DFT results

Q: What does rev-vdW-DF2 give for Al2TeSe in P-6m2?
A: The energy of formation is -0.53 eV per atom.

Q: What does PBEsol give for MoCo2Ti in I-4m2 (at 10 GPa)?
A: The volume is 12.0 Å³ per atom.

Task: estimate the PBEsol result for ordered Cs₀.₅K₀.₅CaBi in P4mm, #99.
Answer: mean electron mass 0.16 electron masses

Task: estimate the PBEsol result for CoNi₈Pd₄ in C2/m, #12.
Answer: lattice constant a 8.081 Å, lattice constant b 3.611 Å, lattice constant c 10.54 Å, density 10.34 g/cm³, mean distance to the nearest neighbour 2.521 Å and β of the conventional cell 94.55 °

Q: What does HSEsol+SOC give for Al₃PtTa₂ in R3̄m, #166?
A: The density of states within about 0.2 eV of the Fermi level is 0.356 states/eV per atom.

Task: estimate the PBE result for AuMg₂Mn₂Ru in P6₂22, #180.
Answer: energy of formation 0.08 eV per atom

Task: estimate the MACE-MPA-0 (machine-learned potential) result for Cd₂La₃Sn₂ in Immm, #71.
Answer: bulk modulus 46 GPa

Q: What does r2SCAN give for C₃Ge₅Si₇Ta in R3m, #160?
A: The density of states within about 0.4 eV of the Fermi level is 0.170 states/eV per atom.

Q: What does AM05 give for ordered HgSnS₀.₅Te₁.₅ in Pmmm, #47?
A: The density of states within about 0.2 eV of the Fermi level is 0.379 states/eV per atom.

Task: estimate the PBEsol result for InNp₂Pd₂ in P4/mbm, #127 (remark: not the ground state).
Answer: net moment 1.55 μB per atom

Task: estimate the HSE06 result for CCuS₂Ta₂ in P3m1, #156.
Answer: bulk modulus 163 GPa

Q: What does N12 give for ordered Zr₀.₅Ti₀.₅Co in Fm3̄m, #225 (ε_biax = -2.4% in the (111) plane, all other strains zero)?
A: The density of states within about 0.2 eV of the Fermi level is 1.249 states/eV per atom, the mean Fermi velocity is 3.104 10⁵ m/s, the spin polarisation near the Fermi level is -8.05 %, the largest spin moment on one atom is 0.337 μB, the energy relative to the unstrained cell is 18.31 meV/atom and the mean in-plane stress, positive in tension is -8.390 GPa.

Q: What does PBEsol+SOC give for Co₃RhTi₄ in P4/mmm, #123?
A: The density of states within about 0.2 eV of the Fermi level is 1.184 states/eV per atom, the largest spin moment on one atom is 0.925 μB and the largest orbital moment on one atom, in size is 0.039 μB.

Task: estimate the PBEsol result for Ba₃O₄Sn in Amm2, #38.
Answer: hole mass (harmonic mean over directions) 0.661 m_e and median energy of the optical transitions 6.257 eV

Task: estimate the HSE06 result for pyrochlore Ge₂In₂O₇.
Answer: volume 10.5 Å³ per atom
In experiments on Ge2In2O7 (C2/m), the volume is 12.73 Å³/atom (300 K, diffraction).

Q: What does HSE06 give for CsK₂MnSe₄ in I4̄2m, #121?
A: The density is 3.190 g/cm³, the mean distance to the nearest neighbour is 2.701 Å, the lattice constant a is 8.180 Å, the lattice constant c is 9.056 Å and the mean distance from the Se site to its first shell of neighbours is 2.280 Å.

Task: estimate the r2SCAN result for Cu5Zn2Ga in I4/mmm (+2.4% uniaxial strain along [110]).
Answer: mean transverse strain -1.035 %

Q: What does MACE-MPA-0+D3(BJ) (machine-learned potential) give for Cu₂S₄SnZn in I4̄, #82 (uniaxial [110] strain of -1.2%)?
A: The volume is 19.5 Å³ per atom.
When unstrained Cu2S4SnZn (I-4) is measured, the volume is 20.02 Å³/atom (293 K, diffraction).

Task: estimate the PBEsol result for Cu12Si5 in R32.
Answer: energy of formation -0.04 eV per atom

Task: estimate the HSE06 result for ordered NbCoSi₀.₅Ge₀.₅ in P4̄m2, #115 (uniaxially strained by +2.4% along [001], zero transverse strain).
Answer: calculated smallest direct gap 1.896 eV, hole mass (harmonic mean over directions) 0.584 m_e, energy relative to the unstrained cell 9.035 meV/atom and uniaxial stress, positive in tension 8.237 GPa

Task: estimate the r2SCAN result for Ba₃NiO₄ in R3̄c, #167 (uniaxial [0001] strain of +2%).
Answer: calculated band gap 1.14 eV

Q: What does HSE12 give for CsTlIn2ICl3 in Pm (on the lattice of RbTlIn2ICl3)?
A: The calculated band gap is 2.98 eV.

Task: estimate the HSE06 result for HfZrTi6Mn4 in I4/mmm (at 15 GPa) (remark: doubtful: the average over energy may be far from the value at the Fermi level itself, and can even change the other way).
Answer: density of states within about 0.4 eV of the Fermi level 0.589 states/eV per atom

Task: estimate the rVV10 result for C₅H₁₀N₂O₅ in C2/c, #15 (external pressure of 1.5 GPa).
Answer: volume 8.1 Å³ per atom
Experiment gives C5H10N2O5 (C2/c) at ambient pressure a volume of 8.90 Å³/atom (150 K, diffraction).